{"formula": "Nb6WSi", "sg": "Pm-3", "case": "on the lattice of V6WSi", "xc": "r²SCAN", "incompressibility [GPa]": 460}
{"formula": "Ti", "sg": "P6/mmm", "xc": "GFN1-xTB (tight binding)", "mean atomic volume [A^3/atom]": 18.2, "experiment": "Ti (P63/mmc): volume = 17.64 Å³/atom (diffraction)"}
{"formula": "Sr₄Sb₂S", "sg": "No. 139", "xc": "SevenNet-l3i5 (machine-learned potential)", "mean atomic volume [A^3/atom]": 36.9}
{"formula": "InGaAl₄Bi₄P₂", "sg": "No. 8", "xc": "r²SCAN+D3(BJ)", "mean atomic volume [A^3/atom]": 28.2}
{"formula": "Cu₂ZnSnS₂Se₂", "sg": "No. 42", "xc": "LDA", "ΔH_f [eV per atom]": -0.39}
{"formula": "Heusler MnCo2Si", "sg": "Fm-3m", "case": "+2.4% biaxial strain in the (001) plane, other dimensions held", "xc": "r²SCAN", "density of electronic states g(E) within roughly 0.2 eV on either side of the Fermi level [states/eV per atom]": 0.302, "mean carrier speed at the Fermi energy [10⁵ m/s]": 5.382, "near-E_F spin polarization [%]": 93.71, "maximum local spin moment [μB]": 3.225, "strain energy [meV/atom]": 19.54, "mean in-plane stress (negative in compression) [GPa]": 11.27, "experiment": "unstrained MnCo2Si (Heusler, Fm-3m): ordered moment = 3.57 μB (for Mn)"}
{"formula": "Ni3InSn3", "sg": "Cm", "xc": "MACE-MPA-0 (machine-learned potential)", "mean atomic volume [A^3/atom]": 18.3}
{"formula": "C₄H₇I₂NS₂", "sg": "No. 9", "case": "at p = 2.5 GPa", "xc": "HISS", "theoretical minimum vertical band gap [eV]": 3.657}
{"formula": "Cu₂ZnGeTe₄", "sg": "No. 121", "case": "+1% (110) biaxial strain, out-of-plane dimension fixed", "xc": "N12", "strain energy [meV/atom]": 1.583, "mean in-plane stress (negative in compression) [GPa]": 1.150}
{"formula": "Ti3Ga", "sg": "I4/mmm", "case": "+2% biaxial strain in the (001) plane", "xc": "LDA", "density of electronic states g(E) within roughly 0.2 eV on either side of the Fermi level [states/eV per atom]": 1.022, "mean carrier speed at the Fermi energy [10⁵ m/s]": 2.344}
{"formula": "LuN₂", "sg": "No. 225", "case": "in the unit cell of NpN₂", "xc": "PET-OMat-S (machine-learned potential)", "elastic modulus C11 [GPa]": 83.87, "elastic modulus C12 [GPa]": 211.8, "elastic modulus C44 [GPa]": 61.16}
{"formula": "Hf₄SnSSe₉", "sg": "No. 8", "xc": "r²SCAN+D3(BJ)", "mean atomic volume [A^3/atom]": 25.2}